DFT results

PBE0 run on zinc-blende CdTe (F-43m) finished: heat of formation = -0.61 eV per atom; vs experimental value: formation enthalpy = -92.5 kJ/mol (single crystal, 298 K)
B3LYP run on zinc-blende BeS finished: heat of formation = -1.30 eV per atom; vs experimental value: formation enthalpy = -233 kJ/mol, or -1.21 eV/atom (298 K, thermochemical tables)
AM05 run on MnCsBr3 (P6_3/mmc) finished: heat of formation = -1.17 eV per atom
HSEsol run on Ni12LaB6 (Cmc2_1) finished: heat of formation = -0.39 eV per atom
revPBE run on half-Heusler MnNiSb (F-43m) finished: heat of formation = -0.22 eV per atom
r2SCAN run on half-Heusler LuPtBi (F-43m) finished: heat of formation = -1.10 eV per atom
PBEsol run on skutterudite CoAs3 (Im-3) finished: heat of formation = -0.35 eV per atom
HSE06 run on Na2Be4B4O11 (P1) finished: heat of formation = -2.60 eV per atom